TbNiBi (F-43m) / DFT-r2SCAN / cell volume per atom 22.3 A^3/atom
RbBF$_4$ (Pnma, No. 62) / DFT-r2SCAN / calculated VBM–CBM gap 8.95 eV
AlB2-type YB$_2$(20$\bar{2}$1) surface / DFT-PBE / vacuum work function 3.21 eV
EuSiF (R-3m) / r2SCAN, with faces that a learned potential relaxed and DFT didn't / formation energy of a 5 nm nanoparticle from MLIP-relaxed slabs (no DFT relaxation) -2.160 eV/atom
alpha-BaSn(PO$_4$)$_2$ / DFT-r2SCAN / cell volume per atom 14.2 A^3/atom; vs expt.: volume 14.13 Å³/atom (293 K, diffraction)
AlAs with one Cd atom knocked off its site / PBEsol Born-Oppenheimer dynamics with relativistic knock-on kinematics / minimum electron energy for atomic displacement 252 keV
LaSi$_2$P$_2$N$_7$(211) surface (Pmn2$_1$, No. 31) / DFT-r2SCAN (remark: may be polar) / γ$_{surf}$ 1.92 J/m2
LiScO$_2$ (I4$_1$/amd, No. 141) / DFT-HSE06 / calculated VBM–CBM gap 5.72 eV